At the optB86b-vdW level, Mg3HfTi2Pd6 in Cmmm shows a N(E) within ~0.4 eV of E_F of 0.859 states/eV per atom.
At the SevenNet-l3i5 (machine-learned potential) level, a P substitutional on O (site 2 of 3) in SrTa4O11 in P6322 (1 of 22 replaced) shows a substitutional energy of 6.5 eV.
At the HSE06 hybrid DFT level, a (010)-oriented BeZnTe2 surface in Pmc21 (7.1-Å-thick slab) shows a γ_surf of 0.3 J m⁻².
At the HSE06 hybrid DFT level, a (100)-oriented Sc2Ti2Sn2O surface in I4/mmm (10.3-Å-thick slab) shows a calculated E_g of 0.0 eV.
At the HISS level, a (0001)-oriented BaMo3Se3 surface in P63/m (11.2-Å-thick slab) shows a N(E) within ~0.2 eV of E_F of 0.269 states/eV per atom.
According to PET-OMAD-S (machine-learned potential), a Bi substitutional on Ca in CaY2HfAs4 in P2/m (1 of 4 replaced) has a substitutional energy of 3.0 eV.
According to GGA-PBEsol, the neutral Ti vacancy in TiRhCu4 in F-43m (24-atom supercell, elemental reference states) has an energy of formation of 3.7 eV.
According to HSE06 hybrid DFT, CoPdNi2Si4 in Pm (remark: doubtful: it includes the strain energy of another functional's geometry) has a formation energy of -0.5 eV per atom.
At the OFR2 level, the neutral Pt vacancy in PtNiAl2 in I-4m2 (36-atom host supercell) shows a N(E) within ~0.4 eV of E_F of 0.283 states/eV per atom.
According to r2SCAN meta-GGA, a sheet of SbS2 has a calculated largest energy gap near the Fermi level of 1.722 eV and a calculated HOMO-LUMO energy gap ΔE_HL of 1.722 eV.
According to HSE06 hybrid DFT, the neutral Zr vacancy (5-fold site) in Zr5Sb3Se in P63/mcm (36-atom host supercell) has a N(E) within ~0.4 eV of E_F of 0.479 states/eV per atom.
According to HSE06 hybrid DFT, an As substitutional on S in RbAuZnS2 in C2/m (1 of 12 replaced) (remark: doubtful: it includes the strain energy of another functional's geometry) has a substitutional energy of 2.5 eV.
Experimentally, WS2 (R3m) has a volume of 17.74 Å³/atom (diffraction). At the r2SCAN+D3(BJ) level, rhombohedral WS2 shows a volume of 18 Å^3/atom.
At the HSEsol level, a (010)-oriented La3PtCu surface in C2/m (8.1-Å-thick slab) shows a WF of 2.9 eV.
At the r2SCAN meta-GGA level, a (100)-oriented Y5SbBi4 surface in Immm (6.6-Å-thick slab) shows a γ_surf of 1.1 J m⁻².
According to BLYP, a (001)-oriented MnTe2 surface in Pa-3 (6.3-Å-thick slab) (remark: doubtful: it includes the strain energy of another functional's geometry) has a γ_surf of -0.4 J m⁻².